DFT results

## rhombohedral CdLa3P3Te [R3m]
r²SCAN results
theoretical minimum vertical gap between the valence and conduction bands: 0.75 eV

## orthorhombic Ga3AsS3 [Cmc21]
HSE results
theoretical minimum vertical gap between the valence and conduction bands: 2.57 eV
theoretical fundamental gap including spin–orbit effects: 2.56 eV

## NdRhO3 [Pnma]
HSE results
remark: 4f levels left out
theoretical minimum vertical gap between the valence and conduction bands: 2.68 eV
theoretical fundamental gap including spin–orbit effects: 2.64 eV

## rhombohedral MgBa2H6 [R-3m]
HSE results
theoretical minimum vertical gap between the valence and conduction bands: 3.90 eV
theoretical fundamental gap including spin–orbit effects: 3.90 eV

## tetragonal Mn2BaSb2 [I4/mmm]
HSE results
theoretical minimum vertical gap between the valence and conduction bands: 1.08 eV
experiment: band gap 0.41 eV (tetragonal ThCr2Si2-type, four-probe electrical resistivity)

## Sr3Ir2O9 [R-3c]
HSE results
theoretical minimum vertical gap between the valence and conduction bands: 2.24 eV

## rhombohedral Zn3Li4S5 [R3m]
HSE results
theoretical minimum vertical gap between the valence and conduction bands: 3.38 eV

## rhombohedral ordered Bi2Te1.5S1.5 [R3m]
HSE06+D3 results
theoretical minimum vertical gap between the valence and conduction bands: 0.56 eV
theoretical fundamental gap including spin–orbit effects: 0.10 eV
density: 7.72 g/cm3
E_hull (compound itself excluded from the hull): 15 meV/atom
experiment: Bi2Te1.5S1.5 (alloy, R-3m): band gap 0.2 eV (ARPES at 10-80 K)

## AgTaO3 [R-3c]
r²SCAN results
theoretical minimum vertical gap between the valence and conduction bands: 2.43 eV

## monoclinic Al3Y8AsO19 [P21]
HSE results
theoretical minimum vertical gap between the valence and conduction bands: 5.70 eV
theoretical fundamental gap including spin–orbit effects: 5.70 eV

## LiLa2YTa2O8F4 [C2/c]
HSE results
theoretical minimum vertical gap between the valence and conduction bands: 6.20 eV

## Tl5GaS4 [Pmmn]
r2SCAN+rVV10 results
theoretical minimum vertical gap between the valence and conduction bands: 1.29 eV

## hexagonal HfCl2 (hafnium dichloride) [P63/mmc]
HSE results
theoretical minimum vertical gap between the valence and conduction bands: 2.26 eV

## orthorhombic InAuO2 [Cmcm]
HSE results
theoretical minimum vertical gap between the valence and conduction bands: 1.05 eV
theoretical fundamental gap including spin–orbit effects: 0.84 eV

## orthorhombic SnAlPt2NiHf3Sb [Imm2]
HSE results
theoretical minimum vertical gap between the valence and conduction bands: 1.04 eV
theoretical fundamental gap including spin–orbit effects: 0.78 eV

## Nb20WO53 [P4/m]
HSE results
theoretical minimum vertical gap between the valence and conduction bands: 2.47 eV